First-principles data

Compound	Symmetry	System	experiment	Theory	Remark	Result
rock-salt LiCl	Fm-3m	Ag substituting for Li, 1 in 27	-	PBE	doubtful: it includes the strain energy of another functional's geometry	substitution energy 3.06 eV
NaCl-type LaSe	-	(110)-oriented surface, 12.8 Å slab	-	r²SCAN	-	density of states within about 0.2 eV of the Fermi level 0.531 states/eV per atom
ordered WS1.5Se0.5	P-3m1, #164	V_W^{×} defect (next to 3 S and 3 Se), 36 atoms per supercell, pure elements as reference	-	r2SCAN+D3(BJ)	-	formation energy 5.51 eV
GeSi2N4	P21/m, #11	(010)-oriented surface, 4.4 Å slab	-	PBEsol	-	electron affinity 5.31 eV
dhcp Cu	-	(0001)-oriented surface, 10.3 Å slab	bulk Cu (Fm-3m): band gap 0 eV (a metal, no gap)	PW91	-	computed band gap 0.00 eV
ordered InP0.8As0.2	Imm2, #44	(100)-oriented surface, 8.5 Å slab	-	PBE0@PBE	-	computed smallest direct gap 2.286 eV
TaC	P63mc, #186	P_C defect (site 1 of 2), site fraction 1/16	-	PET-OMat-S (machine-learned potential)	-	substitution energy 0.32 eV
ordered Ga0.5Al0.5	R-3m, #166	(10-10)-oriented surface, 5.0 Å slab	-	PET-OMat-S (machine-learned potential)	-	surface energy 0.59 J/m2
RuIr3O8	Cmmm, #65	-	-	SevenNet-l3i5 (machine-learned potential)	-	volume 11.0 Å³/atom
Pt3Se4Te2	P3m1	-	-	PBE+D3(BJ)	-	volume 21.0 Å³/atom
ordered WS0.5Se1.5	Pmn21, #31	-	-	r2SCAN+D3(BJ)	-	volume 19.9 Å³/atom
VCr2SeSTe4	-	neutral vanadium-on-Cr antisite defect (6-fold site) in a sheet, 27 atoms per supercell, pure elements as reference	-	r²SCAN	not the ground state; doubtful: it includes the strain energy of another functional's geometry	formation energy -0.65 eV